Calculated properties

compound	space group	experiment	method	remark	result
β-FeB	Pnma	ordered moment 1.1 μB (for Fe, 4 K, magnetisation), saturation moment per atom 0.56 μB (FeB type, bulk magnetic measurements)	r²SCAN	-	maximum local magnetic moment 2.19 μB; magnetization 0.00 T; absolute DOS spin polarization at EF 0.00 %; energy change from FM to the most stable non-FM ordering -11 meV per magnetic atom
MnPt12Sn3	P4/mmm	-	r²SCAN	the magnetic order is undecided	maximum local magnetic moment 4.18 μB; magnetization 0.24 T; absolute DOS spin polarization at EF 6 %; energy change from FM to the most stable non-FM ordering 2 meV per magnetic atom
hexagonal intermetallic Ni2NbGa	P6_3/mmc	-	r²SCAN	the magnetic order is undecided	maximum local magnetic moment 0.08 μB; magnetization 0.04 T; absolute DOS spin polarization at EF 35 %; energy change from FM to the most stable non-FM ordering 1 meV per magnetic atom
Gd2SiI2	P-3m1	-	r²SCAN	-	maximum local magnetic moment 7.06 μB; magnetization 0.00 T; energy change from FM to the most stable non-FM ordering -14 meV per magnetic atom